DFT results

Q: What does r²SCAN give for interstitial He in K3NaLa4O8 (Pmm2)?
A: The change of the cell's net moment with one He atom added is 0.00 μB.

Task: estimate the r2SCANh result for Hf3O3N2 (Cmcm).
Answer: calculated band gap 4.5 eV

Q: What does DD-r2SCANH with spin-orbit coupling give for Sr6CaAl4O12Te (P4/mmm)?
A: The excess of the least direct gap over the band gap by DD-r2SCANH is 0.13 eV.

Task: estimate the r²SCAN result for orthorhombic Y3Ge5.
Answer: mean energy of a set of vacancies 0.89 eV

Q: What does LAK give for Ca2Zr3O8 (P-1)?
A: The magnetic moment is 0.0 μB/atom.

Task: estimate the r²SCAN result for HfSnN2 (R-3m).
Answer: shear modulus 76 GPa and Young's modulus 196 GPa

Q: What does HSE give for Cs3KLi2(PO4)2 (P2_1/m)?
A: The calculated least direct gap is 6.27 eV.

Task: estimate the r²SCAN result for PdInSe2 (R-3m).
Answer: volume 21 Å³/atom

Q: What does r2SCAN+rVV10 give for the BeW2N4(0001) surface (R-3m)?
A: The surface energy is 0.3 J/m2.

Task: estimate the RPBE result for MgCuGaSn3As6 (P-42m) (remark: −0.90 eV and −0.17 eV on other faces).
Answer: adsorption energy of H by RPBE 0.46 eV

Q: What does HSE give for Sr12IrTa7O32 (P1)?
A: The formation energy is -2.9 eV/atom.

Task: estimate the r²SCAN result for Hf3Ir2ZnSb4 (I-42d).
Answer: magnetic moment 0.0 μB/atom

Q: What does RPBE give for the NpHfC2(10-14) surface (R-3m)?
A: The adsorption energy of N by RPBE is -0.95 eV.

Task: estimate the r²SCAN result for Sc6Ni13Pt3Si7 (R3m).
Answer: volume 13 Å³/atom

Task: estimate the the study of a molecule's splitting in DFT (r2SCAN, on a path from the gas that only a learned potential relaxed) result for the half-Heusler YPtSb(100) surface (remark: on (100)).
Answer: barrier to splitting gaseous H2 in r2SCAN 0 eV

Task: estimate the HSE result for TeO3 (Pnma).
Answer: calculated band gap 2.9 eV
Experiment gives TeO3 (R-3c) a band gap of 3.1 eV (reanalysis of a published diffuse reflectance spectrum).

Q: What does r²SCAN give for BaHfSi3O9 (P-6c2)?
A: The formation energy is -3.3 eV/atom.

Q: What does r²SCAN give for the Cu2WO4(010) surface (Pbcn) (on: cation)?
A: The adsorption energy of CO on a metal or metalloid ion is -0.57 eV, the adsorption energy of H2O on a metal or metalloid ion is -0.59 eV and the adsorption energy of CO on a metal or metalloid ion less that of H2O is 0.02 eV.

Q: What does r²SCAN give for La2W3O12 (C2/c)?
A: The electronic permittivity by r2SCAN is 3.74.

Task: estimate the r²SCAN result for Tl3Sc5O12 (Pm).
Answer: density 7.07 g/cm³, energy above competing phases 71 meV/atom and cohesive energy 5.64 eV/atom

Task: estimate the r²SCAN result for Ti2VC3 (P63/mmc).
Answer: density 5.22 g/cm³, energy above competing phases 50 meV/atom, cohesive energy 6.95 eV/atom and states at Fermi level 0.36 per eV per atom

Task: estimate the r²SCAN result for CoNi2Si3 (Cmmm).
Answer: calculated band gap 0.0 eV

Q: What does r²SCAN give for the (10-11) surface of Fe8Ga (R-3)?
A: The surface energy is 2.4 J/m2.

Task: estimate the r²SCAN result for CaY2Cu2 (P4/mbm).
Answer: magnetic moment 0.0 μB/atom

Task: estimate the r²SCAN result for the ZrFe2Si2(001) surface (I4/mmm).
Answer: surface energy 2.2 J/m2

Task: estimate the the study of a defect (r2SCAN+rVV10, against HSE06's band edges) result for a fluorine-for-oxygen substitution (F_O) in Cd4ZnO5 (I4/m).
Answer: defect's formation energy in mid-gap, under the growth that favours it -1.44 eV

Task: estimate the r2SCAN+rVV10 result for Li3TaSe4 (P-43m).
Answer: magnetic moment 0.0 μB/atom

Q: What does r²SCAN give for Al2Te3 (P42/mnm)?
A: The formation energy is -0.5 eV/atom.
In the lab, Al2Te3 (phase not stated) shows a formation enthalpy of -76.2 kcal/mol (298 K, calorimetry).

Q: What does r2SCAN+rVV10 give for the Li4Sr3Mg2Sb2S4(01-13) surface (P-3m1)?
A: The ionization potential is 3.4 eV.

Q: What does r²SCAN give for the Hf3In2N2(0001) surface (R-3m) (remark: on (0001), next to In)?
A: The barrier to splitting gaseous H2 in r2SCAN is 1.08 eV, the transition-state energy for splitting H2 in r2SCAN is 1.08 eV and the energy of H2's fragments side by side in r2SCAN is 0.33 eV.

Q: What does r²SCAN give for Hf6InN (R-3)?
A: The shear modulus is 61 GPa and the Young's modulus is 158 GPa.

Q: What does r²SCAN give for the CsZnP(11-24) surface (P6_3/mmc)?
A: The surface energy is 0.3 J/m2.